First-principles data

crystal	space group	case	method	remark	result	measured
B2 FeCo	Pm-3m	-	r2SCAN+rVV10	-	net magnetization 2.40 μ_B/atom	saturation moment per atom = 2.5 μB (ordered CsCl type, 298 K, atomically ordered, approximate value)
α-Sr2V2O7	P-1	-	HSE	-	calculated direct band gap 5.10 eV	band gap = 2.97 eV (powder, UV-visible absorption edge)
Ga1 Ge3 Pr4	Pmm2	wavelength: 633, thickness: 10	GGA-PBEsol	-	CIELAB b* -2; C* (CIE L*C*h) 2; α_sol (flat surface) 52 %; light transmittance τv of a layer of thickness 10 nm under daylight illumination 26 %; hyperbolic bandwidth 0.00 eV; polarised reflectance contrast ΔR at 633 nm 3 points	-
(011)-oriented Ni3 Pd1 Si4 surface	P2_1/m	no spin	r²SCAN	-	E_surf 1.71 J m-2	-
Ca3Au2Ge3	Cmcm	(010) surface	r²SCAN	-	E_surf 0.77 J m-2	-
Fe1 Ta8	I4/mmm	-	r²SCAN	the magnetic order is undecided	net magnetization 0.00 μ_B/atom	-
chalcopyrite BeSiAs2	I-42d	-	r2SCANh	-	calculated direct band gap 1.77 eV; calculated Eg (with SOC) 1.67 eV; mass per unit volume 4.12 g cm⁻³; E_compound − E_competing phases -123 meV per atom	-
(1-30)-oriented Br1 F3 Rb1 Sb1 surface	P-1	-	r2SCAN+rVV10	-	E_surf 0.27 J m-2	-
Ca2 Cd1 O4 Sr1	Cmmm	-	r²SCAN	-	net magnetization 0.00 μ_B/atom	-
Ge3 Sn1 Te4	R3m	-	r2SCAN+rVV10 with the gap of HSE06, with independent particles	-	extinction coefficient k of the film at 248 nm 2.27; n (film, λ = 248 nm) 1.01	-
CaCdSe2	P4/nmm	(001) surface	r²SCAN	-	E_surf 0.28 J m-2	-
CoGa2O4	Fd-3m	-	r2SCAN+U	without LO-TO splitting	top zone-centre optical mode 712 cm⁻¹	-